DFT results

| crystal | space group | case | method | theoretical energy band gap [eV] | measured |
|---|---|---|---|---|---|
| Rb$_2$CaCl$_2$I$_2$ (100) | I4/mmm | 8.0 Å thick film | HSEsol | 4.41 | - |
| Nb$_3$V$_2$Ru$_3$ | Amm2 | - | r²SCAN | 0.00 | - |
| CaMgAuIn | - | slab model of the (110) surface, approximately 12 Å thick, indexed in the ordered unit cell, with Cd on the outermost In sites | HSE06 | 0.00 | - |
| BaGa | P6$_3$/mmc | - | HSEsol | 0.00 | - |
| chromium sulfide chloride (CrSCl) | P3m1 | - | HSE06 | 2.59 | - |
| MgTaNi$_2$ (110) | P4/mmm | 6.5 Å thick film | r2SCAN+rVV10 | 0.00 | - |
| Ge$_8$Se$_2$TeS$_5$ | Cm | - | PBEsol | 0.23 | - |
| BaSrIn | - | slab model of the (110) surface, roughly 14 Å in thickness, outermost Ba sites occupied by Ca | HSE06 | 0.00 | - |
| Ti3Ru2Sn3 | P-62m | (10-10) surface, 6.3 Å film | HSE06 | 0.00 | - |
| Ca$_2$LaInSe$_2$S$_2$ | P2/m | - | HSE06 | 0.41 | - |
| Ta$_2$RuCo$_3$Ni$_2$ | Cmmm | - | PBEsol+SOC | 0.00 | - |
| MgCdZn$_2$Se$_4$ | Cm | - | HSE06 | 2.24 | - |
| NbRu3 | P63/mmc | (0001) surface, 4.3 Å film | PBEsol | 0.00 | bulk NbRu3 (phase not stated): band gap = 0 eV (a metal, no gap) |
| RuCuZn$_2$ (110) | Fm-3m | 4.2 Å thick film | rev-vdW-DF2 | 0.00 | - |
| ZrPtZnIn (110) | F-43m | 6.9 Å thick film | PBEsol | 0.00 | - |
| W5S7Se3 | Cm | sheet, 1 layer | HSE06+D3(BJ) | 2.23 | WS1.4Se0.6 (alloy, P63/mmc): optical gap = 1.81 eV (1 layer, micro-photoluminescence peak) |
| YAlC | Cmcm | - | HISS | 0.00 | - |
| TiZn (101) | P4/mmm | 13.5 Å thick film | LDA | 0.00 | - |
| NiZnAl4 | I41/amd | (110) surface, 8.2 Å film | HSE06 | 0.00 | - |
| NbSe$_2$Cl$_2$ | P-1 | - | GW (G0W0@PBE) | 1.86 | - |
| Mg$_2$Ni$_3$As | P6$_3$/mmc | - | r2SCAN-L | 0.00 | - |
| Ru$_5$Rh (11-20) | P-6m2 | 8.1 Å thick film | HSE06 | 0.00 | - |
| Mg$_2$ZnS$_2$Se (110) | Cmc2$_1$ | 18.0 Å thick film | HSE06 | 3.89 | - |
| Cu$_2$SiS$_3$ | Cmc2$_1$ | - | HSE06 | 2.50 | Cu2SiS3 (phase not stated): band gap = 2.56 eV |